## C14 NbFe₂, spins ferromagnetic
r²SCAN results
remark: doubtful
formation energy per atom: -0.03 eV/atom
measured: NbFe2 (C14 Laves (MgZn2 type), P63/mmc): formation enthalpy -40.8 kJ/mol (drop solution calorimetry)

## Zr₂Mo₂InTe₈ (No. 44), +0.5% biaxial strain in the (001) plane
MACE-MPA-0 (machine-learned potential) results
average volume per atom: 28.9 Å³/atom

## TiO2 (P3121), -0.75% uniaxial strain along [0001]
MACE-MPA-0 (machine-learned potential) results
strain energy: 0.154 meV/atom
uniaxial normal stress (compression negative): -0.331 GPa

## BaCa₂Ti₃O₉ (No. 65), +1% biaxial strain in the (100) plane
PBEsol results
calculated bandgap energy: 1.76 eV

## ZrWN2 (P-3m1)
MACE-MPA-0 (machine-learned potential) results
remark: without LO-TO splitting
maximum zone-center phonon frequency (no LO-TO splitting): 450 cm-1

## TaNbMo₂Co₈ (No. 156)
RPBE results
remark: doubtful
magnetization M: 0.24 μB per atom

## wurtzite-stannite MgCu₂SiS₄
LDA results
formation energy per atom: -0.84 eV/atom

## Cr3TlB4 (Pmmm)
PBE results
formation energy per atom: -0.11 eV/atom

## Hg3In2S6 (P3m1)
vdW-DF2 results
average volume per atom: 28.5 Å³/atom

## CdZnS2 (P3m1)
PBEsol results
hole effective mass (harmonic mean over directions): 0.366 m0

## 2H-AgCoO2 (P63/mmc), +0.75% biaxial strain in the (0001) plane
HSE06 results
remark: doubtful: the step to a band edge, which was taken from another method's bands, may not hold here
calculated smallest valence-to-conduction band gap at the same k-point: 3.063 eV

## TiPtSe₄ (No. 12)
r2SCAN+rVV10 results
average volume per atom: 22.3 Å³/atom

## BaSb2 (P21/m)
WC results
density of electronic states g(E) within roughly 0.2 eV on either side of the Fermi level: 0.166 states/eV per atom

## HfZrGe₂O₈ (No. 35)
LDA results
electron effective mass m*: 0.45 m0

## Si₇C (No. 38), -1.2% biaxial strain in the (001) plane
PBE results
density of electronic states g(E) within roughly 0.2 eV on either side of the Fermi level: 0.084 states/eV per atom
strain energy: 2.959 meV/atom
average in-plane stress (tensile positive): -2.254 GPa

## InGaSc₂N₄ (No. 111)
PBE results
calculated smallest valence-to-conduction band gap at the same k-point: 1.828 eV

## GeSiO₄ (No. 12), at 6 GPa
rigid-ion Morse (force field) results
average volume per atom: 8.7 Å³/atom

## Ga₅AlP₆ (No. 8)
PBEsol results
average volume per atom: 20.1 Å³/atom

## HfMo2N3 (Cm)
PBE results
remark: doubtful: it includes the strain energy of another functional's geometry
formation energy per atom: -0.82 eV/atom

## ZrSiC2 (P3m1), -1.6% biaxial strain in the (0001) plane
r²SCAN results
hole effective mass (harmonic mean over directions): 0.845 m0
strain energy: 7.459 meV/atom
average in-plane stress (tensile positive): -5.767 GPa

## CdZn₃S₃Se (No. 156), +3% biaxial strain in the (0001) plane
PBEsol results
unit-cell parameter a: 4.026 angstrom
c lattice constant: 12.65 angstrom
theoretical density: 4.522 g cm⁻³
average nearest-neighbor distance: 2.384 angstrom
smallest first-neighbour distance of sulfur: 2.322 angstrom
maximum first-shell bond length around sulfur: 2.526 angstrom

## NaBiPI (No. 160), on the lattice of AgBiPI
PBEsol results
calculated smallest valence-to-conduction band gap at the same k-point: 1.292 eV

## HfZr2NbO8 (Pmm2)
PBE results
remark: doubtful
density of electronic states g(E) within roughly 0.4 eV on either side of the Fermi level: 0.258 states/eV per atom

## B11 ZrAg (No. 129), -1% biaxial strain in the (100) plane
r2SCAN+rVV10 results
density of electronic states g(E) within roughly 0.2 eV on either side of the Fermi level: 0.540 states/eV per atom
average Fermi velocity: 4.996 10⁵ m/s